Computed values

formula & space group & system & functional & remark & result & experimental value \\
\hline
L10 FeNi & - & - & DFT (PBEsol) & without LO-TO splitting & maximum zone-center phonon frequency (no LO-TO splitting) 300 cm-1 & - \\
Zr3Ti4N7 & R3m & +1.5% uniaxial strain along [0001] & DFT (PBE) & - & atomic volume 10.8 Å3/atom & - \\
CdPbSc$_4$ & P-6m2 & under uniaxial strain of +3% in the [1-100] direction & DFT (PBEsol) & - & electronic density of states near the Fermi level (within about 0.2 eV) 1.367 states/eV per atom; strain energy per atom 4.053 meV atom⁻¹; uniaxial stress (tension positive) 1.941 GPa & - \\
PtSiZr & F-43m & lattice parameters set to TiPtSi values & r2SCAN meta-GGA & - & lowest optical phonon frequency at Γ (imaginary shown as negative) 261.1 cm-1 & - \\
cubic perovskite barium zirconate & - & initial symmetry P4mm & DFT (PBE) & doubtful & total (electronic + ionic) dielectric constant 66.1 & static permittivity 36 (cubic perovskite, ceramic, 300 K, dielectric spectroscopy) \\
AlGa$_3$O$_6$ & R3 & - & DFT (PBE) & doubtful: it includes the strain energy of another functional's geometry & enthalpy of formation -2.06 eV per atom & - \\
CuFe$_2$Ni$_5$ & Pmmm & biaxial ε$_∥$ = +0.5%, (001) plane & RPBE & - & electronic density of states near the Fermi level (within about 0.2 eV) 0.729 states/eV per atom; spin polarization P close to the Fermi level -52.24 %; largest atomic spin magnetic moment 2.952 Bohr magnetons & - \\
HfSi$_4$TiZr$_2$ & Pm & under uniaxial strain of -1% in the [001] direction & DFT (PBE) & - & electronic density of states near the Fermi level (within about 0.4 eV) 0.351 states/eV per atom; strain energy per atom 1.424 meV atom⁻¹; uniaxial stress (tension positive) -2.706 GPa & - \\